Computed values

Experimentally, CuSe3Br (Pmna) has a volume of 24.80 Å³/atom (diffraction). Calculations on CuSe₃Br (space group Pmna) with HSE06 yield a cell volume per atom of 27 Å³ per atom. With B3LYP, we obtain for B₆P (space group R-3m) a calculated lowest direct bandgap of 4.09 eV. When NaLuS2 (R-3m) is measured, the volume is 21.49 Å³/atom (293 K, diffraction). With rVV10, we obtain for NaLuS₂ (space group R-3m) a cell volume per atom of 22 Å³ per atom. With r²SCAN, we obtain for chalcopyrite AgGaS₂ an energy required to separate the solid into free neutral atoms of 3.54 eV/atom. With SCAN, we obtain for ZrGeO4 (space group I41/a) a ΔEf of -2.8 eV/atom. Experimentally, Sb2S3 (Pnma) has a smallest direct gap of 1.72 eV (single crystal, optical absorption). With HSE06, we obtain for stibnite Sb₂S₃ (space group Pnma) a calculated lowest direct bandgap of 2.08 eV. Experimentally, Ni3Al (Pm-3m) has a C44 of 125.1 GPa (single crystal, 300 K). Calculations on L12 Ni₃Al with r²SCAN+rVV10 yield an elastic constant C33 of 283 GPa, an elastic constant C44 of 159 GPa and an elastic constant C66 of 159 GPa. In experiments on Fe3Al (Fm-3m), the formation enthalpy is -78 kJ/mol (assessed experimental data). Calculations on Fe₃Al (space group Fm-3m) with LAK yield a ΔEf of -0.1 eV/atom. Measurements on BN (F-43m) find a shear modulus of 409 GPa (cubic), a Young's modulus of 900 GPa (cubic, polycrystal, sintered), a Poisson's ratio of 0.12 (single crystal, dense-aggregate value from single-crystal elastic constants), a C11 of 820 GPa and a C12 of 190 GPa (cubic, 298 K). Calculations on BN (space group F-43m) with vdW-DF3-opt2 yield an isotropic modulus of rigidity of 385 GPa, an isotropic Young's modulus of 863 GPa, an orientation-averaged Poisson's ratio of 0.120, an elastic constant C11 of 786 GPa, an elastic constant C12 of 175 GPa and an elastic constant C13 of 175 GPa. Experimentally, Se (P3221) has a volume of 26.10 Å³/atom (diffraction). Calculations on trigonal Se (space group P3221) with HSE06+D3 yield a cell volume per atom of 25 Å³ per atom. With BEEF-vdW, we obtain for orthorhombic HoCoO₃ a ΔEf of -2.3 eV/atom. With LDA, we obtain for delafossite CuGaO₂ (remark: the highest polar mode's) an ωTO(Γ) of 648 cm-1. Calculations on Zn₂MoO₄(TeO₃) (space group P2₁) with r²SCAN0 yield a ΔEf of -1.7 eV/atom. In the lab, NaInSe2 (R-3m) shows a = 3.972, c = 20.89 Å (powder, X-ray diffraction). With vdW-DF-cx, we obtain for NaInSe₂ (space group R-3m) a length of lattice vector a of 3.989 Å and a lattice constant c of 20.994 Å. Experiment gives PrH2 (Fm-3m) a = 5.51 Å (fluorite, 298 K). With r²SCAN, we obtain for fluorite-type PrH₂ a length of lattice vector a of 5.559 Å. Experimentally, LaNiO2 (P4/mmm) has a = 3.958, c = 3.363 Å (infinite-layer tetragonal, 300 K, powder XRD). Calculations on LaNiO₂ (space group P4/mmm) with BEEF-vdW yield a length of lattice vector a of 4.003 Å and a lattice constant c of 3.385 Å. Experimentally, Cs2AgBiBr6 (Fm-3m) has a highest zone-centre phonon of 177.3 cm⁻¹ (single crystal, multi-wavelength Raman spectroscopy). Calculations on Cs₂AgBiBr₆ double perovskite with HSE06 (remark: without LO-TO splitting) yield an ω_max(Γ) of 171 cm-1. Measurements on Cd2SnO4 (Pbam) find a = 5.546, b = 9.888, c = 3.193 Å (diffraction, on the paper's own axes). With revPBE, we obtain for Sr2PbO4-type Cd₂SnO₄ a length of lattice vector a of 5.687 Å, a lattice parameter b of 10.205 Å and a lattice constant c of 3.261 Å. Experiment gives ZrCl2 (phase not stated) a formation enthalpy of -1.79 eV/atom. Calculations on 3R-ZrCl₂ (structure relaxed with r2SCAN+rVV10) with RPA (remark: from hcp Zr) yield a ΔEf of -1.9 eV/atom. When GaF3 (R-3c) is measured, the band gap is 9.8 eV. Calculations on rhombohedral GaF₃ with HSE06+D3 yield a calculated band gap Eg of 7.7 eV. With HSE06+D3, we obtain for 2-MnP4 (space group P-1) a net magnetic moment μ of 0.0 μB/atom. With r²SCAN+U, we obtain for CuAs2O4 (space group P42/mbc) a ΔEf of -1.2 eV/atom. Measurements on Mg2Sn (Fm-3m) find a bulk modulus of 41.66 GPa (298 K, adiabatic). With AM05, we obtain for antifluorite Mg₂Sn (space group Fm-3m) a compression modulus of 43 GPa. In experiments on LiI (Fm-3m), a = 6.023 Å (NaCl structure, 298 K). With PBE+D3, we obtain for LiI (space group Fm-3m) a length of lattice vector a of 5.862 Å. With PBE+D3, we obtain for perovskite KCoF₃ a highest Γ-point phonon frequency including LO-TO splitting of 479 cm-1. When ZnSe (F-43m) is measured, the highest zone-centre phonon is 205 cm⁻¹ (zinc blende, powder, 300 K, Raman scattering). Calculations on zinc blende ZnSe (space group F-43m) with r²SCAN+D3 (remark: without LO-TO splitting) yield an ω_max(Γ) of 210 cm-1. When PdGe (Pnma) is measured, a = 5.782, b = 3.481, c = 6.259 Å (on the paper's own axes). Calculations on MnP-type PdGe with r²SCAN0 yield a length of lattice vector a of 5.727 Å, a lattice parameter b of 3.547 Å and a lattice constant c of 6.201 Å. With vdW-DF3-opt2, we obtain for Fe₂CoGa (space group F-43m) a Fe spin magnetic moment ms of 2.55 μ_B and a Co spin magnetic moment ms of 1.06 μ_B. Calculations on Cu2ZnSiS4 (space group Pmn21) with r²SCAN+rVV10 yield a ΔEf of -0.7 eV/atom. Calculations on ω-WB₂ with PBE yield an isotropic modulus of rigidity of 223 GPa, an isotropic Young's modulus of 544 GPa, an orientation-averaged Poisson's ratio of 0.219, an elastic constant C11 of 592 GPa, an elastic constant C12 of 148 GPa and an elastic constant C13 of 190 GPa. With optB88-vdW, we obtain for SrIn₂As₂ (space group P6₃/mmc) a compression modulus of 46 GPa. With r²SCAN+rVV10, we obtain for pyrophanite (MnTiO3) (space group R-3) (remark: the highest of several in any direction; with HSE06's ε∞) a LO phonon frequency at Γ of 774 cm-1.